{"formula": "Ca2SiTe4", "sg": "I-42m", "xc": "r²SCAN", "volume [Å³/atom]": 42}
{"formula": "Ta2GaB", "sg": "R3m", "xc": "PET-OMAD-S (machine-learned potential)", "volume [Å³/atom]": 15}
{"formula": "Cu2Ni3Co", "sg": "P2/m", "xc": "MACE-MPA-0 (machine-learned potential)", "volume [Å³/atom]": 11}
{"formula": "CrTi2", "sg": "Cmcm", "case": "at 8 GPa", "xc": "LDA", "volume [Å³/atom]": 13}
{"formula": "AgCu5", "sg": "P4/mmm", "case": "at 10 GPa", "xc": "r²SCAN", "volume [Å³/atom]": 12}
{"formula": "KF2H", "sg": "P63/mmc", "xc": "r²SCAN", "volume [Å³/atom]": 17, "measured": "KF2H (I4/mcm): volume = 13.68 Å³/atom (diffraction)"}
{"formula": "rutile SnO2", "xc": "rigid-ion Morse (force field)", "volume [Å³/atom]": 12, "measured": "volume = 11.91 Å³/atom (diffraction)"}
{"formula": "WSi3C4", "sg": "Amm2", "xc": "GFN1-xTB (tight binding)", "volume [Å³/atom]": 12}
{"formula": "MoTa3N4", "sg": "P-6m2", "xc": "PET-OMAD-S (machine-learned potential)", "volume [Å³/atom]": 10}
{"formula": "WZn2CuAs4", "sg": "I-42m", "xc": "r²SCAN+SOC", "volume [Å³/atom]": 22}
{"formula": "Al2PAs", "sg": "R-3m", "xc": "LDA", "volume [Å³/atom]": 17}
{"formula": "Na3EuBi2S6", "sg": "C2/m", "xc": "HSE", "volume [Å³/atom]": 24}